DFT results

Calculations on tetragonal Cs2PdMgBr6 (I4/mmm, no. 139) with DD-r²SCANH yield a calculated minimum vertical band gap of 2.649 eV and a median energy of optical excitations of 9.542 eV.
Calculations on trigonal ZrSiC2 (P3m1, no. 156) (biaxially strained by -1.5% in the (0001) plane) with HSE06@PBE yield a calculated minimum vertical band gap of 0.714 eV.
Calculations on rhombohedral Na5H4F (R-3m, no. 166) with DD-r²SCANH yield a calculated minimum vertical band gap of 7.141 eV.
With HSE06@PBE, we obtain for orthorhombic MgZnO2 (Pna21, no. 33) a calculated minimum vertical band gap of 3.918 eV. Measurements on MgZnO2 (alloy, P63mc) find a band gap of 4.5 eV (film).
Calculations on YCuS2 (P3m1) with optB86b-vdW yield a calculated minimum vertical band gap of 1.931 eV.
Calculations on Sr2Pb2Mg2P2BiSb (Cm) (on the lattice of Sr2Ca2Mg2P2BiSb) with BLYP yield a calculated minimum vertical band gap of 0.743 eV.
Calculations on cubic BaSnF6 (Fm-3m, no. 225) (under biaxial strain of +1.6% in the (111) plane, other dimensions fixed) with B3LYP yield a calculated minimum vertical band gap of 8.137 eV.
Calculations on triclinic C34H42N6NiS4 (P-1, no. 2) (pressurized to 0.5 GPa) with rVV10 (remark: doubtful: the cell isn't fully relaxed) yield a calculated minimum vertical band gap of 0.487 eV.
With MN12-SX, we obtain for orthorhombic CrGeO3 (Pmma, no. 51) (antiferromagnetic order between adjacent (100) planes) a calculated minimum vertical band gap of 1.195 eV and a max. atomic spin moment ms of 3.681 μB.
Calculations on hexagonal SiSe (P63mc, no. 186) with HSE06 yield a calculated minimum vertical band gap of 1.282 eV.
With r²SCAN+rVV10, we obtain for monoclinic CAsF5N2OSe2 (P21/c, no. 14) (same cell size and shape as CAsF5N2OS2) a calculated minimum vertical band gap of 2.350 eV.
Calculations on monoclinic BaMg2Si2O7 (C2/c, no. 15) (ε_[100] = +2%, uniaxial) with HSE06 yield a calculated minimum vertical band gap of 6.496 eV and a mh* (harmonic average over directions) of 5.173 m₀.
With HISS, we obtain for triclinic CH3F2NOS (P-1, no. 2) (biaxially strained by -1% in the (100) plane) a calculated minimum vertical band gap of 8.000 eV.
With DD-r²SCANH+SOC, we obtain for monoclinic C5F3BrOS (P21/c, no. 14) a calculated minimum vertical band gap of 6.152 eV.
Calculations on chalcopyrite AgInTe2 (pressurized to 1 GPa) with HSE06 yield a calculated minimum vertical band gap of 1.040 eV. When AgInTe2 (I-42d) at ambient pressure is measured, the smallest direct gap is 1.12 eV (300 K, absorption).
With HSE06, we obtain for orthorhombic Cu4In4Se7S (Imm2, no. 44) (ε_[010] = -3.6%, uniaxial) a calculated minimum vertical band gap of 0.695 eV.
Calculations on C5H10N2O5 (C2/c) (at 0.5 GPa) with HSE06+D3(BJ) yield a calculated minimum vertical band gap of 6.391 eV.
Calculations on monoclinic Ba2PbZr3O9 (C2, no. 5) (biaxially strained by +2.4% in the (100) plane) with LDA yield a calculated minimum vertical band gap of 3.395 eV.
With HSE06+D3, we obtain for monoclinic C4H9NO4Se (Pc, no. 7) (pressurized to 4 GPa) a calculated minimum vertical band gap of 4.992 eV.
Calculations on monoclinic Au2SiO3 (P21/m, no. 11) with GW (G0W0 from HSE06) yield a calculated minimum vertical band gap of 2.966 eV.
Calculations on SrCaPb (Pnma) (+3.6% shear strain between [010] and [001]) with r²SCANh yield a calculated minimum vertical band gap of 0.942 eV.
With DSH, we obtain for Mg2CdI6 (C2/m) (at 8 GPa) a calculated minimum vertical band gap of 3.745 eV.
With HSE06, we obtain for titanite-type CaGe2O5 (C2/c) (+2.4% biaxial strain in the (100) plane, other dimensions held) a calculated minimum vertical band gap of 4.031 eV.
With r²SCAN0, we obtain for orthorhombic C8H4Cr2Te8P2 (Cmce, no. 64) a calculated minimum vertical band gap of 1.894 eV.